LaNi₂Sn₂ in I4/mmm, at 8 GPa
functional: DFT (LDA)
calculated energy gap: 0.00 eV

tellurium in Pm3̄m, at 4 GPa
functional: SevenNet-0 (machine-learned potential)
atomic volume: 30.4 Å^3/atom
measured: Te (P3121) at ambient pressure: volume = 34.00 Å³/atom (diffraction)

MoVS₂Se₂ in P6̄m2, ε_biax = +1.2% in the (0001) plane
functional: PBE+D3(BJ)
atomic volume: 18.5 Å^3/atom

SnSi₆C₇ in R3m, under uniaxial strain of -1.5% in the [112̄0] direction
functional: GFN1-xTB (tight binding)
calculated smallest valence-to-conduction band gap at the same k-point: 2.520 eV

double perovskite cesium sodium lanthanum chloride
functional: PET-MAD-S 1.6 (machine-learned potential)
atomic volume: 33.1 Å^3/atom

Co₃Pd₂Ni₃ in Pm, ε_biax = +1% in the (001) plane
functional: MACE-MPA-0 (machine-learned potential)
atomic volume: 12.4 Å^3/atom

BaAl₂HfO₆ in I4̄2m
functional: DFT-PBEsol
effective mass of electrons: 1.74 m_e

MnCoPd₃Ni₃ in P4̄m2
functional: SevenNet-l3i5 (machine-learned potential)
atomic volume: 12.9 Å^3/atom

Hf₂ZrGeO₈ in Cmmm
functional: MACE-MPA-0 (machine-learned potential)
atomic volume: 12.1 Å^3/atom

Cd3ZnS4 in P-43m, at 6 GPa
functional: GW (G₀W₀@PBE)
calculated smallest valence-to-conduction band gap at the same k-point: 2.379 eV

ordered Mg₀.₅Cd₀.₅Se in P6₃mc
functional: PET-OMat-S (machine-learned potential)
atomic volume: 28.4 Å^3/atom

CuGaS2 in P3m1, -1% biaxial strain in the (10-10) plane
functional: DFT-PBE
remark: doubtful: the average over energy may be far from the value at the Fermi level itself, and can even change the other way
D(E) averaged from about 0.2 eV below to about 0.2 eV above E_F: 0.129 states/eV per atom